Computed values

crystal  symmetry  system  theory  remark  result  experiment
Al1 C1 Hf1 Nb1  P-3m1  uniaxially strained by +3% along [0001]  r²SCAN  -  average volume per atom 15.8 Å³ per atom  -
Ba1 O6 Pb1 Ti2  P4/mmm  -  PBEsol  -  formation enthalpy -2.79 eV atom⁻¹  -
α-tantalum hemicarbide  P-3m1  -  r²SCAN  doubtful: it includes the strain energy of another functional's geometry  formation enthalpy -0.73 eV atom⁻¹  formation enthalpy = -47.2 kcal/mol (298 K)
La1 Pt2 Rh2 Sm1  Imm2  (001) in-plane biaxial strain of -1.5%  r²SCAN  doubtful: the cells may be in different spin or electronic states, so their differences needn't come from the stated change  DOS within ~0.2 eV of E_F 1.077 states/eV per atom; spin polarization around the Fermi energy 58.46 %; largest atomic spin magnetic moment 5.607 Bohr magnetons  -
ordered Hf0.25Zr0.75S2  P-4m2  -  PBEsol  doubtful: it includes the strain energy of another functional's geometry  formation enthalpy -1.38 eV atom⁻¹  -
ordered IrGe0.25Si0.75  Pm  -  PBEsol  -  formation enthalpy -0.61 eV atom⁻¹  -
Al1 Cu1 Rh1  Pmmm  -  PBEsol  -  average volume per atom 15.6 Å³ per atom  -
Ca1 O6 Sr1 Ti2  Pmm2  (001) in-plane biaxial strain of -0.5%  r2SCANh  -  calculated direct band gap 3.757 eV  -
cubic perovskite potassium niobate  -  (110) in-plane biaxial strain of -2.25%  PBEsol  -  average volume per atom 12.5 Å³ per atom  unstrained KNbO3 (P4mm): volume = 12.98 Å³/atom (diffraction)
Ga1 Mo3 Sn1 Zr3  R3  at a pressure of 6 GPa  PBEsol  -  calculated electronic band gap 0.00 eV  -
Bi4PO4I  C2/m  -  mBJ  -  calculated electronic band gap 1.01 eV  -
hcp Hf  P63/mmc  -  PBEsol  without LO-TO splitting  highest phonon wavenumber at q = 0 (without LO–TO splitting) 105 1/cm  -